Calculated properties

CsKS (space group P42/mmc) by PBEsol (remark: without LO-TO splitting) → highest optical phonon frequency at Γ 179 cm⁻¹
3R-MoSe2 (space group R3m) by PET-MAD-S 1.6+D3(BJ) (machine-learned potential) (remark: without LO-TO splitting) → highest optical phonon frequency at Γ 355 cm⁻¹; vs measured: MoSe2 (monolayer, P63/mmc): highest zone-centre phonon 355.1 cm⁻¹ (monolayer, 4 K, near-resonant Raman)
Pt2S2SeTe (space group Pm), shear strain of +2.25% between the [010] and [100] directions by r2SCAN+D3(BJ) (remark: without LO-TO splitting) → highest optical phonon frequency at Γ 308 cm⁻¹
Ga4PAsSb2 (space group R3m), at 3 GPa by SevenNet-l3i5 (machine-learned potential) (remark: without LO-TO splitting) → highest optical phonon frequency at Γ 351 cm⁻¹
Mo2CrMn3 (space group R-3m), +1% biaxial strain parallel to (0001) by r²SCAN (remark: without LO-TO splitting) → highest optical phonon frequency at Γ 333 cm⁻¹
Au2SnBr6 (space group R-3), 4 GPa by optB88-vdW (remark: without LO-TO splitting) → highest optical phonon frequency at Γ 196 cm⁻¹
InAlPSb (space group R3m), on the lattice of InAlAsSb by PBEsol (remark: without LO-TO splitting) → highest optical phonon frequency at Γ 323 cm⁻¹
niggliite (PtSn), +1.5% biaxial strain parallel to (0001) by SG4 (remark: without LO-TO splitting) → highest optical phonon frequency at Γ 197 cm⁻¹
ordered Si0.1Ge0.9 (space group I-4m2) by r²SCAN (remark: without LO-TO splitting) → highest optical phonon frequency at Γ 398 cm⁻¹
hexagonal ZrO (space group P-62m), +1.6% uniaxial strain along [1-100] by PET-MAD-S 1.6 (machine-learned potential) (remark: without LO-TO splitting) → highest optical phonon frequency at Γ 541 cm⁻¹
Ca2NiPtN (space group P4/mmm) by PBEsol (remark: without LO-TO splitting) → highest optical phonon frequency at Γ 893 cm⁻¹
FeAu (space group P4/nmm) by PET-OMat-S (machine-learned potential) (remark: without LO-TO splitting) → highest optical phonon frequency at Γ 218 cm⁻¹
BaO4 (space group P2/m), at the lattice parameters of CaO4 by LDA (remark: without LO-TO splitting) → highest optical phonon frequency at Γ 1403 cm⁻¹
AgZrSe2 (space group P-3m1) by optB88-vdW (remark: without LO-TO splitting) → highest optical phonon frequency at Γ 218 cm⁻¹
ordered Mg0.5Hg0.5S (space group R3m) by PET-OMAD-S (machine-learned potential) (remark: without LO-TO splitting) → highest optical phonon frequency at Γ 327 cm⁻¹
MgAg2Te2 (space group P-3m1) by LDA (remark: without LO-TO splitting) → highest optical phonon frequency at Γ 203 cm⁻¹